Computed values

crystal & space group & system & method & volume [Å³ per atom] & measured \\
\hline
Na₂Nb₂O₃Se₃ & R3 & - & SevenNet-l3i5 (machine-learned potential) & 19 & - \\
MgSnN2 & P3m1 & - & PET-OMat-S (machine-learned potential) & 14 & - \\
anatase TiO2 & I41/amd & -2% uniaxial strain along [001] & GFN1-xTB (tight binding) & 10 & unstrained TiO2 (I41/amd): volume 11.17 Å³/atom (diffraction) \\
NbSTe & R3m & - & PBE+D3(BJ) & 22 & - \\
BaSrTi₂O₆ & Amm2 & - & PET-MAD-S 1.6 (machine-learned potential) & 12 & - \\
V2RuNiSi2 & R3m & - & PBEsol & 15 & - \\
Hg₄S₂SeTe & P3m1 & P3m1 order with 30% unlike pairs & Stillinger-Weber (force field) & 28 & - \\
TaNb₂WO₈ & P-1 & -2% uniaxial strain along [010] & r2SCAN & 11 & - \\